First-principles data

BaCaSe₄Sr₂ [Cmmm, orthorhombic] ((010) plane strained biaxially by -0.75%) was studied in r2SCAN meta-GGA, where its computed smallest direct gap equals 2.445 eV.

Within DFT-LDA, AgLaSe₄Sr₂ [P2/m, monoclinic] is found to have a formation energy of -1.60 eV/atom.

RbRhSe₂ [R3̄m, rhombohedral] was studied in vdW-DF3-opt2, where its hole mass (harmonic mean over directions) equals 1.059 m_e.

Within rVV10, GaLaO₂S [P4mm, tetragonal] (remark: without LO-TO splitting) is found to have a highest zone-center phonon frequency of 443 cm-1.

Within r2SCAN meta-GGA, B₂CaPt₆ [P6/mmm, hexagonal] is found to have a phonon-limited resistivity at 300 K of 7.9 μΩ cm.

Within DFT (PBEsol), O₆Sr₂TiZr [C2/m, monoclinic] is found to have a lowest optical phonon at the zone centre (negative if imaginary) of 60.57 cm⁻¹, a mean electronic relative permittivity of 5.383 and a long-wavelength refractive index (mean over directions) of 2.320.

Al₃Bi₃Cd₃S₂Se [Cm, monoclinic] (constrained to the Cd₃Ga₃Bi₃SeS₂ lattice) was studied in DFT (PBEsol), where its lowest optical phonon at the zone centre (negative if imaginary) equals 36.64 cm⁻¹.

Within r2SCAN meta-GGA, CNbRuZr [P6₃mc, hexagonal] is found to have a resistivity from phonons at 300 K (in the basal plane) of 60.92 μΩ cm, a resistivity from phonons at 300 K (along c) of 85.78 μΩ cm, an electron-phonon coupling constant λ of 0.997 and an electrons' mean free path at 300 K of 2.958 nm.

Measurements on LaNiSi (I41md) find a band gap of 0 eV (a metal, no gap). Within MS1, LaNiSi [I4₁md, tetragonal] is found to have a computed band gap of 0.00 eV.

Within HSE06 hybrid DFT, Sr2PbO4-type dicadmium stannate ((100) plane strained biaxially by +2.4%, remaining dimensions unchanged) is found to have a computed smallest direct gap of 1.895 eV, an energy relative to the unstrained cell of 14.04 meV/atom and a mean in-plane stress, positive in tension of 6.853 GPa.

Within vdW-DF-cx, Zr6WPt [I4/mmm] (-0.8% uniaxial strain along [110]) is found to have a density of states within about 0.2 eV of the Fermi level of 1.145 states/eV per atom.

beta-beryllium monoxide (-1% axial strain in the [001] direction) was studied in r²SCAN-L, where its energy relative to the unstrained cell equals 1.106 meV/atom and its uniaxial stress, positive in tension equals -4.316 GPa.

When NaBO2 (R-3c) is measured, the volume is 11.08 Å³/atom (diffraction). sodium metaborate [I4̄2d, tetragonal] was studied in MACE-MPA-0 (machine-learned potential), where its volume equals 8.8 Å³/atom.

Ta3NbAs4Se4 [Pm] was studied in r²SCAN+rVV10, where its volume equals 19.1 Å³/atom.

Within r2SCAN meta-GGA, HgIn₄P₄Se [R3m, rhombohedral] is found to have a computed smallest direct gap of 0.642 eV.

Within DFT-LDA, Ag₃AsSe₄ [P4̄3m, cubic] is found to have a density of states within about 0.2 eV of the Fermi level of 0.463 states/eV per atom.